Computed values

tetragonal Ag1 Ge4 Sr2 Zn3 in P$\bar{4}$m2, No. 115 was studied in r2SCAN meta-GGA, where its V/N equals 20.6 A^3/atom.
monoclinic Cr2 Se4 Zr1 in C2/m, No. 12 was studied in r2SCAN meta-GGA, where its V/N equals 21.6 A^3/atom.
Within r2SCAN meta-GGA, rhombohedral Ca1 S1 Se1 Y1 in R3m, No. 160 is found to have a V/N of 23.3 A^3/atom.
Within r2SCAN meta-GGA, cubic Hf1 Ir1 Mg1 Rh1 in F$\bar{4}$3m, No. 216 is found to have a V/N of 15.9 A^3/atom.
Within r²SCAN+rVV10, orthorhombic Ba2 Mn1 Se4 in Pnma, No. 62 is found to have a V/N of 28.8 A^3/atom.
Within r²SCAN+rVV10, triclinic C$_{20}$H$_{24}$N$_4$O$_6$ in P$\bar{1}$, No. 2 is found to have a V/N of 8.9 A^3/atom.
orthorhombic In1 Pt2 Ru1 Sn2 Y3 in Amm2, No. 38 was studied in r2SCAN meta-GGA, where its V/N equals 21.4 A^3/atom.
Sr5Sn2P6 in Pbam was studied in r²SCAN+rVV10, where its V/N equals 26.7 A^3/atom.
tetragonal Ba1 Ga1 Pt1 Sn2 in I4mm, No. 107 was studied in r2SCAN meta-GGA, where its V/N equals 25.2 A^3/atom.
tetragonal Ce1 N2 Pa1 Te1 in I4mm, No. 107 was studied in r2SCAN meta-GGA, where its V/N equals 20.6 A^3/atom.
monoclinic Cr1 K1 Li1 Se3 in P2$_1$/m, No. 11 was studied in r2SCAN meta-GGA, where its V/N equals 23.2 A^3/atom.
Within r2SCAN meta-GGA, SrCu3Al5 in Cmcm is found to have a V/N of 17.7 A^3/atom.
Sc4C2O in R-3m was studied in r2SCAN meta-GGA, where its V/N equals 14.5 A^3/atom.
Within r2SCAN meta-GGA, tetragonal Fe2 Ni1 Pt3 in P4/mmm, No. 123 is found to have a V/N of 13.7 A^3/atom.
In the lab, Br1 Ce1 Mo1 O4 (Pc) shows a volume of 16.33 Å³/atom (296 K, diffraction). monoclinic Br1 Ce1 Mo1 O4 in Pc, No. 7 was studied in r²SCAN+U, where its V/N equals 16.5 A^3/atom.
Within r²SCAN+rVV10, hexagonal Br9 Rb3 Ru2 in P6$_3$/mmc, No. 194 is found to have a V/N of 29.7 A^3/atom.